1. Rb3CrO4 (I-42m): r2SCAN meta-GGA net spin moment 0.12 Bohr magnetons per atom
2. CoPt2Cu3 (Pmmm), +1.5% biaxial strain in the (001) plane, other dimensions held: DFT-LDA net spin moment 0.39 Bohr magnetons per atom
3. Ni2MnSb (Pm-3m): GGA-PBEsol net spin moment 1.06 Bohr magnetons per atom; vs expt.: Ni2MnSb (Fm-3m): saturation moment per atom = 0.8175 μB (low-temperature magnetization)
4. VSnGe (P3112): r2SCAN meta-GGA net spin moment 0.26 Bohr magnetons per atom
5. ordered ErTe0.5S0.5 (R-3m): GGA-PBEsol net spin moment 1.14 Bohr magnetons per atom
6. Mn3As2O8 (P-1): r2SCAN meta-GGA (remark: not the ground state) net spin moment 1.15 Bohr magnetons per atom
7. Mn3Si (trimanganese silicide) (P63/mmc): HISS (remark: not the ground state) net spin moment 2.51 Bohr magnetons per atom
8. C18H19Br2FeN6O3S2 (Cc): RS-DDH net spin moment 0.10 Bohr magnetons per atom
9. rutile vanadium(IV) oxide, [110] axis strained uniaxially by -1.2%: vdW-DF-cx net spin moment 0.33 Bohr magnetons per atom
10. SrMn2Te3 (P-3m1): r2SCAN+SOC (remark: not the ground state) net spin moment 1.67 Bohr magnetons per atom
11. GdSH (P4/nmm): B3PW91 net spin moment 2.33 Bohr magnetons per atom
12. Cr4Al11 (P-1): r2SCAN meta-GGA net spin moment 0.33 Bohr magnetons per atom
13. URuGa5 (P4/mmm): HSE06 hybrid DFT (remark: not the ground state) net spin moment 0.32 Bohr magnetons per atom
14. MnB (manganese monoboride) (Cmcm), (001) biaxial strain, ε = +3%: r2SCAN meta-GGA net spin moment 1.15 Bohr magnetons per atom; vs expt.: unstrained MnB (Cmcm): saturation moment per atom = 0.77 μB (10 K, vibrating-sample magnetometry)
15. Sr2OsZnO6 (C2/m): SOGGA net spin moment 0.20 Bohr magnetons per atom
16. Fe7SnAl4 (P-3m1), on the lattice of Fe7GaAl4: HSE06 hybrid DFT net spin moment 1.52 Bohr magnetons per atom
17. Co13Fe3 (Amm2): vdW-DF2 net spin moment 1.71 Bohr magnetons per atom
18. ScAgCu2F8 (I-4), +3.6% biaxial strain in the (001) plane: LDA+U net spin moment 0.17 Bohr magnetons per atom
19. MnSiN2 (manganese silicon nitride) (P63/mmc), using the MnCN2 cell parameters: GGA-PBEsol net spin moment 0.74 Bohr magnetons per atom
20. MoIr2Co (Ama2): GGA-PBEsol net spin moment 0.00 Bohr magnetons per atom
21. UNi5Si3 (P4/mmm): WC net spin moment 0.00 Bohr magnetons per atom
22. Ti2FeIr2PdZnGa (I212121): HSE06 hybrid DFT net spin moment 0.23 Bohr magnetons per atom
23. Na3PuO4 (Fmmm), (001) plane strained biaxially by +3.6%, remaining dimensions unchanged: HSE06 hybrid DFT net spin moment 0.38 Bohr magnetons per atom
24. Ba2LaRuO6 (R-3), [0001] axis strained uniaxially by +1%: mBJ net spin moment 0.30 Bohr magnetons per atom